Ca3AlN3 (P4/mmm)
functional: optB88-vdW
density of states N(E) averaged over approximately EF ± 0.2 eV: 0.339 states/eV per atom

SrTaP2I (Ima2)
functional: DFT (PBEsol)
density of states N(E) averaged over approximately EF ± 0.2 eV: 0.277 states/eV per atom

NbMoSe4 (P-6m2)
functional: GFN1-xTB (tight binding)
density of states N(E) averaged over approximately EF ± 0.2 eV: 0.806 states/eV per atom

Ag (C2/m), +2.4% biaxial strain in the (001) plane
functional: DFT (PBE)
density of states N(E) averaged over approximately EF ± 0.2 eV: 0.277 states/eV per atom
average Fermi velocity: 13.86 10⁵ m/s
E_strained − E_unstrained: 3.289 meV atom⁻¹
mean in-plane stress σ∥ (positive = tensile): 1.173 GPa

Fe3Si (Pm-3n), on the lattice of V3Si
functional: DFT (PBEsol)
density of states N(E) averaged over approximately EF ± 0.2 eV: 0.672 states/eV per atom
spin polarization P close to the Fermi level: -18.38 %
isotropic shear modulus μ (Hill approximation): 72.08 GPa
E_VRH: 175.2 GPa
elastic stiffness constant C11: 243.9 GPa
elastic stiffness constant C12: 32.00 GPa
experiment: unstrained Fe3Si (Fm-3m): shear modulus = 88 GPa (experimental value quoted from Rausch and Kayser), Young's modulus = 203.07 GPa

ordered Sn0.25Si0.75C (R3m)
functional: GFN1-xTB (tight binding)
density of states N(E) averaged over approximately EF ± 0.2 eV: 0.190 states/eV per atom

B2 W0.5Mo0.5
functional: DFT (PBEsol)
density of states N(E) averaged over approximately EF ± 0.2 eV: 0.517 states/eV per atom
average Fermi velocity: 6.422 10⁵ m/s

CoFePtNi (Pmmm)
functional: r²SCAN+rVV10
density of states N(E) averaged over approximately EF ± 0.2 eV: 0.497 states/eV per atom
average Fermi velocity: 4.364 10⁵ m/s
spin polarization P close to the Fermi level: -38.82 %
highest spin magnetic moment among all atomic sites: 3.183 Bohr magnetons

GdHgPb (P6_3/mmc)
functional: DFT (PBE)
remark: doubtful
density of states N(E) averaged over approximately EF ± 0.2 eV: 0.921 states/eV per atom
spin polarization P close to the Fermi level: -63.74 %

PdNiP (P-62m)
functional: DFT (PBE)
density of states N(E) averaged over approximately EF ± 0.2 eV: 0.662 states/eV per atom

CaSb2 (P21/m)
functional: PBE+D3
remark: doubtful
density of states N(E) averaged over approximately EF ± 0.2 eV: 0.332 states/eV per atom

ordered Ta0.75Nb0.25C (Cmmm)
functional: DFT (PBEsol)
density of states N(E) averaged over approximately EF ± 0.2 eV: 0.323 states/eV per atom

Zr4TaC5 (I4/mmm)
functional: DFT (PBEsol)
density of states N(E) averaged over approximately EF ± 0.2 eV: 0.204 states/eV per atom

W3MoCrN5 (P3m1), +1% uniaxial strain along [0001]
functional: DFT (PBEsol)
density of states N(E) averaged over approximately EF ± 0.2 eV: 0.634 states/eV per atom
spin polarization P close to the Fermi level: 11.52 %
E_strained − E_unstrained: 1.882 meV atom⁻¹
applied uniaxial stress (σ > 0 for tension): 6.760 GPa

Ni (Fm-3m)
functional: PBE+SOC
density of states N(E) averaged over approximately EF ± 0.2 eV: 1.675 states/eV per atom
average Fermi velocity: 2.808 10⁵ m/s
highest spin magnetic moment among all atomic sites: 0.688 Bohr magnetons
experiment: ordered moment = 0.6 μB (for Ni, reduced to saturation at 0 K)

ZrTe2 (P-3m1), +2% biaxial strain in the (0001) plane, other dimensions held
functional: LDA+SOC
density of states N(E) averaged over approximately EF ± 0.2 eV: 0.334 states/eV per atom
average Fermi velocity: 4.715 10⁵ m/s

Se (Pmma)
functional: r²SCAN+rVV10
density of states N(E) averaged over approximately EF ± 0.2 eV: 0.451 states/eV per atom

TiW2 (Cmmm), +1.5% biaxial strain in the (001) plane
functional: DFT (PBE)
density of states N(E) averaged over approximately EF ± 0.2 eV: 1.006 states/eV per atom
E_strained − E_unstrained: 6.595 meV atom⁻¹
mean in-plane stress σ∥ (positive = tensile): 4.343 GPa

WReS4, sheet
functional: MS2
density of states N(E) averaged over approximately EF ± 0.2 eV: 0.463 states/eV per atom

Nb3S5Te, sheet
functional: WC
density of states N(E) averaged over approximately EF ± 0.2 eV: 0.879 states/eV per atom

Sc4COCl4, sheet
functional: DFT (r2SCAN)
density of states N(E) averaged over approximately EF ± 0.2 eV: 0.296 states/eV per atom

fcc Ti
functional: DFT (PBEsol)
density of states N(E) averaged over approximately EF ± 0.2 eV: 1.644 states/eV per atom
average Fermi velocity: 3.561 10⁵ m/s
isotropic shear modulus μ (Hill approximation): 37.47 GPa
E_VRH: 101.5 GPa
elastic stiffness constant C11: 141.4 GPa
elastic stiffness constant C12: 104.3 GPa
experiment: Ti (P63/mmc): shear modulus = 43.4 GPa (single crystal, Hill average of measured single-crystal constants); Ti (hcp, P63/mmc): Young's modulus = 110 GPa

ordered Hf0.5Ti0.5 (R-3m)
functional: PW91
density of states N(E) averaged over approximately EF ± 0.2 eV: 1.625 states/eV per atom
average Fermi velocity: 3.781 10⁵ m/s

ScNi2 (Fd-3m)
functional: DFT (LDA)
density of states N(E) averaged over approximately EF ± 0.2 eV: 0.697 states/eV per atom

PdCoOSe (R3m)
functional: DFT (PBEsol)
density of states N(E) averaged over approximately EF ± 0.2 eV: 0.729 states/eV per atom
average Fermi velocity: 1.947 10⁵ m/s

BaZrAl8 (C2/m)
functional: DFT (PBEsol)
density of states N(E) averaged over approximately EF ± 0.2 eV: 0.397 states/eV per atom

CsCl-type TaRu
functional: DFT (LDA)
density of states N(E) averaged over approximately EF ± 0.2 eV: 1.439 states/eV per atom
average Fermi velocity: 3.268 10⁵ m/s

Li2AgAl (Fm-3m)
functional: RPBE
density of states N(E) averaged over approximately EF ± 0.2 eV: 0.322 states/eV per atom
average Fermi velocity: 10.20 10⁵ m/s
isotropic shear modulus μ (Hill approximation): 20.05 GPa
E_VRH: 51.82 GPa
elastic stiffness constant C11: 47.57 GPa
elastic stiffness constant C12: 38.59 GPa

In3Ga2AsSb4 (R3m), -2.4% biaxial strain in the (0001) plane
functional: vdW-DF-cx
remark: doubtful
density of states N(E) averaged over approximately EF ± 0.2 eV: 0.072 states/eV per atom

IrPdNi2Si4 (Pm), -1% biaxial strain in the (010) plane
functional: DFT (PBEsol)
density of states N(E) averaged over approximately EF ± 0.2 eV: 0.281 states/eV per atom
E_strained − E_unstrained: 1.519 meV atom⁻¹
mean in-plane stress σ∥ (positive = tensile): -1.996 GPa

Ti3WIrCu5 (Amm2), at 2 GPa
functional: DFT (LDA)
density of states N(E) averaged over approximately EF ± 0.2 eV: 0.665 states/eV per atom

PdAgSn2Al2 (P-6m2)
functional: DFT (PBEsol)
density of states N(E) averaged over approximately EF ± 0.2 eV: 0.339 states/eV per atom